* ordered NiGe₀.₅Si₀.₅ in P2₁/m, (0 1 0) slab, film thickness 5.1 Å: PET-OMat-S (machine-learned potential) surface energy 1.5 J m-2
* GaAlP2 in Pmc21, (010) surface, 6.7 Å film: PET-OMAD-S (machine-learned potential) surface energy 0.9 J m-2
* PdNiGeSi in Pm, Bi_Ge center (next to 2 Ge, 2 Ni and 4 Pd), 1 out of 8: r²SCAN DOS within ~0.4 eV of EF 0.305 states/eV per atom
* Pb3SSeTe in P3m1, (11-20) surface, 6.6 Å film: PBE IP 4.6 eV
* Li₂NbBiO₆ in R3̄: PBE0@PBE computed band gap 3.3 eV
* Nb₂CN in P3m1, neutral V_C center, pure-element reservoirs, 36-atom supercell: PBE defect formation enthalpy ΔHf 0.6 eV
* Al₇As₄Sb₃ in R3m: HSE06 computed widest DOS gap near the Fermi level EF 1.223 eV, computed electronic gap between occupied and empty levels 1.223 eV [experiment: Al7As4Sb3 (alloy, F-43m): band gap = 1.64 eV (film, photocurrent spectrum)]
* Ga2AlP2As in P3m1, (11-20) surface, 7.8 Å film: PBEsol surface energy 0.8 J m-2